- C4F12P2 [P-1], at p = 1 GPa: r²SCAN+D3(BJ) unit-cell edge length a 4.902 Å, lattice parameter b 6.534 Å, unit-cell edge length c 7.825 Å, ρ_calc 2.514 g/cm³, mean distance to the closest neighbouring atom 1.401 Å, minimum first-shell distance around P 1.902 Å; vs measured: C4F12P2 (P-1): a = 5.297, b = 6.816, c = 8.028 Å (173 K, X-ray structure determination, on the paper's own axes)
- Sr4YSc7O16 [Pm], at 2 GPa: r2SCAN unit-cell edge length a 9.716 Å, lattice parameter b 3.203 Å, unit-cell edge length c 11.32 Å, ρ_calc 4.761 g/cm³, mean distance to the closest neighbouring atom 2.165 Å, minimum first-shell distance around Sc 2.062 Å
- CaLa2NSn [P4/mmm]: r2SCAN unit-cell edge length a 5.093 Å, unit-cell edge length c 4.949 Å, ρ_calc 5.829 g/cm³, mean distance to the closest neighbouring atom 2.718 Å
- RhPt5 [C2/m], +1.2% uniaxial strain along [100]: r2SCAN unit-cell edge length a 12.22 Å, lattice parameter b 2.757 Å, unit-cell edge length c 5.520 Å, ρ_calc 19.80 g/cm³, mean distance to the closest neighbouring atom 2.740 Å, minimum first-shell distance around Pt 2.732 Å
- CaCoGe2Mn [I-4m2]: PBEsol unit-cell edge length a 3.926 Å, unit-cell edge length c 10.50 Å, ρ_calc 6.141 g/cm³, mean distance to the closest neighbouring atom 2.503 Å, minimum first-shell distance around Co 2.362 Å, d_max from Co to its first coordination shell 2.362 Å
- AgPdSn4 [P4/mmm]: r2SCAN unit-cell edge length a 4.608 Å, unit-cell edge length c 6.789 Å, ρ_calc 7.938 g/cm³, mean distance to the closest neighbouring atom 2.833 Å, average distance from Ag to its 8 nearest neighbors 2.906 Å
- SrPbBr4 [C2/m]: r²SCAN+rVV10 unit-cell edge length a 14.60 Å, lattice parameter b 4.474 Å, unit-cell edge length c 7.766 Å, ρ_calc 4.744 g/cm³, mean distance to the closest neighbouring atom 3.039 Å, average distance from Sr to its 6 nearest neighbors 3.046 Å
- TiSnTaSe6 [P3m1]: r²SCAN+D3(BJ) unit-cell edge length a 3.625 Å, unit-cell edge length c 18.50 Å, ρ_calc 6.476 g/cm³, mean distance to the closest neighbouring atom 2.614 Å, minimum first-shell distance around Ta 2.617 Å, d_max from Ta to its first coordination shell 2.619 Å
- La2MgY [P4mm], under biaxial strain of -1.6% in the (001) plane: r2SCAN unit-cell edge length a 3.719 Å, unit-cell edge length c 9.425 Å, ρ_calc 4.982 g/cm³, mean distance to the closest neighbouring atom 3.435 Å, minimum first-shell distance around Y 3.303 Å, d_max from Y to its first coordination shell 3.719 Å
- CdN6 [C2], at p = 5 GPa: r2SCAN unit-cell edge length a 13.04 Å, unit-cell edge length c 5.072 Å, ρ_calc 3.945 g/cm³, mean distance to the closest neighbouring atom 1.310 Å; vs measured: CdN6 (orthorhombic, Pbca) at ambient pressure: density = 3.24 g/cm³ (298 K)
- Sb2YZr [C2/m]: r2SCAN unit-cell edge length a 7.332 Å, lattice parameter b 4.231 Å, unit-cell edge length c 7.414 Å, ρ_calc 6.480 g/cm³, mean distance to the closest neighbouring atom 2.978 Å, average distance from Sb to its 6 nearest neighbors 3.006 Å
- CdZn2S3 [Cc], at 4 GPa: r2SCAN unit-cell edge length a 6.673 Å, lattice parameter b 11.62 Å, unit-cell edge length c 6.641 Å, ρ_calc 4.630 g/cm³, mean distance to the closest neighbouring atom 2.328 Å, minimum first-shell distance around Zn 2.290 Å
- FeGeMn2 [F-43m]: r2SCAN unit-cell edge length a 5.866 Å, ρ_calc 7.843 g/cm³, mean distance to the closest neighbouring atom 2.540 Å
- CoNiO2Te2 [P4mm], under biaxial strain of -1.2% in the (001) plane: PBEsol unit-cell edge length a 3.650 Å, unit-cell edge length c 7.734 Å, ρ_calc 6.522 g/cm³, mean distance to the closest neighbouring atom 2.077 Å, minimum first-shell distance around Ni 1.894 Å, d_max from Ni to its first coordination shell 1.894 Å
- L12 Pd3V, +1.5% [111] uniaxial strain: r2SCAN (remark: not the ground state) unit-cell edge length a 3.888 Å, ρ_calc 10.46 g/cm³, mean distance to the closest neighbouring atom 2.733 Å, minimum first-shell distance around Pd 2.733 Å, d_max from Pd to its first coordination shell 2.766 Å, mean transverse strain ε_trans -0.317 %
- HfSSe7Sn3 [P3m1], under biaxial strain of +2.4% in the (0001) plane: r²SCAN+D3(BJ) unit-cell edge length a 3.877 Å, unit-cell edge length c 24.31 Å, ρ_calc 5.875 g/cm³, mean distance to the closest neighbouring atom 2.703 Å, minimum first-shell distance around Hf 2.695 Å, d_max from Hf to its first coordination shell 2.696 Å